* ZnP2 [Pna21, no. 33]: PET-MAD-S 1.6 (machine-learned potential) cell volume per atom 19.7 Å3/atom; vs measured: ZnP2 (P43212): volume 19.82 Å³/atom (diffraction)
* PtPdLiGa [P4mm]: LDA cell volume per atom 13.1 Å3/atom
* Y4HfZr3O14 [R-3m, no. 166], +3% (0001) biaxial strain: r2SCAN cell volume per atom 13.6 Å3/atom
* CaCrF6 [Fm-3m, no. 225]: SevenNet-0 (machine-learned potential) cell volume per atom 17.6 Å3/atom; vs measured: CaCrF6 (R-3): volume 14.54 Å³/atom (diffraction)
* KRhS2 [R3m, no. 160]: HSE06 cell volume per atom 20.0 Å3/atom
* HoBi2O4Cl [P4/mmm, no. 123]: r2SCAN cell volume per atom 16.7 Å3/atom; vs measured: volume 16.46 Å³/atom (diffraction)
* Cd4ZnSeTe4 [I-4m2, no. 119]: PET-OMAD-S (machine-learned potential) cell volume per atom 31.7 Å3/atom
* 4H-ZnS, uniaxial [0001] strain of -1%: PBEsol cell volume per atom 19.1 Å3/atom; vs measured: unstrained ZnS (4-layer polytype, P63mc): volume 19.81 Å³/atom (diffraction)
* In2PAs [Pm]: PET-OMAD-S (machine-learned potential) cell volume per atom 26.8 Å3/atom
* NbSn [I4/mmm, no. 139], uniaxial [001] strain of -0.8%: r2SCAN cell volume per atom 22.5 Å3/atom
* GaOBr [Pmmn, no. 59]: rVV10 cell volume per atom 18.3 Å3/atom
* Ag13In3 [Amm2, no. 38], uniaxial [100] strain of +2%: BEEF-vdW cell volume per atom 19.5 Å3/atom